Calculated properties

HSE06+D3 run on VSe7F48 (R-3, #148) finished: crystallographic density Dx = 3.06 g/cc, decomposition energy ΔEd (compound minus competing phases) = 36 meV/atom
r2SCAN+rVV10 run on Zn2SnSiN4(100) slab (Pc, #7) finished: surface energy γ = 2.11 J/m^2
G0W0 from r2SCAN (with r2SCAN's spin-orbit coupling added) run on MgZn4O5 (I4/m) finished: theoretical spin-orbit-corrected G0W0 minimum direct gap = 4.80 eV, theoretical difference between the direct and fundamental band gaps (G0W0+SOC) = 1.24 eV
r2SCANh run on PbCd16Be7O24 (Pm, #6) finished: theoretical bandgap = 1.08 eV
DFT (r2SCAN) run on SrCaSi (Pnma, #62), non-spin-polarized finished: volume per atom = 30.3 Å3/atom; vs experiment: SrCaSi (Pnma): volume = 30.63 Å³/atom (diffraction)
an optimally tuned hybrid (PBE-based) run on kyawthuite (BiSbO4) (C2/c, #15) finished: SR exact-exchange weight from optimal tuning = 23.9 %, second central moment of the Wannier function used in the tuning procedure = 0.98 Å²
hybrid DFT (HSE06) run on Y3AlO6 (Cmc2_1, #36) finished: theoretical minimum vertical gap between the valence and conduction bands = 6.24 eV, theoretical SOC-corrected band gap = 6.10 eV, crystallographic density Dx = 4.98 g/cc, decomposition energy ΔEd (compound minus competing phases) = 18 meV/atom
hybrid DFT (HSE06) run on ZnInAlSe4 (I-4, #82) finished: theoretical minimum vertical gap between the valence and conduction bands = 2.43 eV, theoretical SOC-corrected band gap = 2.29 eV
hybrid DFT (HSE06) run on Sc3RhO6 (R-3, #148) finished: net magnetic moment μ = 0.00 Bohr magnetons per atom
G0W0 from r2SCAN (with r2SCAN's spin-orbit coupling added) run on 1T-SnSe2 finished: theoretical spin-orbit-corrected G0W0 minimum direct gap = 1.62 eV, theoretical difference between the direct and fundamental band gaps (G0W0+SOC) = 0.55 eV
DFT (r2SCAN) run on LiNi4Cu7 (P-1, #2) finished: crystallographic density Dx = 8.63 g/cc, decomposition energy ΔEd (compound minus competing phases) = 32 meV/atom, atomization energy per atom = 3.93 eV/atom, DOS at EF = 0.54 per eV per atom
DFT (r2SCAN) run on SrPd4P3 (P4/mmm, #123) finished: heat of formation = -0.71 eV/atom
r2SCAN+rVV10 run on Pr2UN3 (C2/m, #12) finished: shear modulus = 95 GPa, Young's modulus of elasticity = 239 GPa
DFT (r2SCAN) run on CaRhAu(011) slab (Imma, #74) finished: surface energy γ = 1.09 J/m^2
DFT (r2SCAN) run on NaCu3Sb2 (R-3m, #166) finished: crystallographic density Dx = 6.24 g/cc, decomposition energy ΔEd (compound minus competing phases) = 2 meV/atom, atomization energy per atom = 3.13 eV/atom, DOS at EF = 0.24 per eV per atom
hybrid DFT (HSE06) run on Zn2GaO2N (Cmc2_1, #36) finished: theoretical bandgap = 2.66 eV
r2SCAN+rVV10 run on Ba2InO4 (I4/mmm, #139) finished: volume per atom = 16.7 Å3/atom
r2SCAN+rVV10 run on Hg3BeS4 (I-42m, #121) finished: crystallographic density Dx = 6.95 g/cc, decomposition energy ΔEd (compound minus competing phases) = 52 meV/atom, atomization energy per atom = 2.74 eV/atom
DFT (r2SCAN) run on hexagonal Li2O2 (P6_3/mmc, #194) finished: CB to CB+1 separation ΔE at the CBM k-point = 2.43 eV, minimum VB1–VB2 splitting over states near the VBM = 0.00 eV, mh* along the lightest direction = 3.01 mₑ, mh* along the heaviest direction = 4.36 mₑ, energy separation between the VBM and the opposite-spin valence band edge = 0.00 eV, energy separation between the highest and second-highest valence bands at the VBM k-point = 0.18 eV
hybrid DFT (HSE06) run on InSnBr3 (R3c) finished: theoretical minimum vertical gap between the valence and conduction bands = 3.64 eV
DFT (r2SCAN) run on FeAs (P63/mmc), (10-11) surface finished: vacuum work function = 4.84 eV
the study of a defect in HSE06 (with r2SCAN+rVV10's lattice and size correction) run on Bi4Sb2S9 (C2/c, #15), substitutional tin on the bismuth site finished: depth of the defect donor level from the conduction band edge (HSE06 hybrid functional) = 1.10 eV, defect acceptor charge transition level (CTL) relative to EV from the HSE06 hybrid functional = 0.89 eV, HSE06 energy separation between the deepest defect level and the nearest band edge = 0.89 eV
DFT (r2SCAN) run on Zr6PtSn (Pm-3), (312) surface finished: vacuum work function = 3.40 eV
r2SCAN+rVV10 run on Ca3Cu2Ge3O12 (Ia-3d, #230) finished: shear modulus = 76 GPa, Young's modulus of elasticity = 194 GPa